ilmenite cadmium titanate by HSE06 → calculated band-gap energy 4.64 eV; vs observed: CdTiO3 (R-3): band gap = 4.0 eV (film, 151.04 nm, UV-Vis transmission)
AgCo<sub>4</sub>Se<sub>8</sub>(001) surface in F-43m, 5.0 Å film by HSE06 → calculated band-gap energy 0.00 eV
Ga<sub>4</sub>NPAs<sub>2</sub>(100) surface in I-42m, 13.3 Å film by AM05 (remark: doubtful: the gap is so narrow that the bands may be crossed or inverted) → calculated band-gap energy 0.12 eV
Li3OsO4 in C2/m, (010) surface, 7.2 Å film by PBEsol (remark: not the ground state) → calculated band-gap energy 0.00 eV
Ba, (0001) film, about 14 Å thick, with Ca for the outermost Ba by PBEsol+SOC → calculated band-gap energy 0.00 eV
CuAu<sub>5</sub> in Amm2 by HSE06 → calculated band-gap energy 0.00 eV
CdCaCs<sub>2</sub>I<sub>6</sub>, (10-10) slab, about 7 Å thick, with Br for the outermost I by PBEsol → calculated band-gap energy 2.79 eV
Sr2ZnAl3 in Cm, (010) surface, 11.7 Å film by vdW-DF-cx → calculated band-gap energy 0.00 eV
NiPdCo<sub>3</sub>(11-20) surface in R3m, 7.6 Å film by PBEsol → calculated band-gap energy 0.00 eV
AlGa<sub>3</sub>P<sub>3</sub>Sb(11-20) surface in R3m, 6.0 Å film by r2SCAN → calculated band-gap energy 0.47 eV
Pd<sub>3</sub>Ni<sub>5</sub>B<sub>4</sub> in Cm by rSCAN → calculated band-gap energy 0.00 eV
Fe<sub>5</sub>Si(101) surface in P4/mmm, 10.6 Å film by HSE06 → calculated band-gap energy 0.00 eV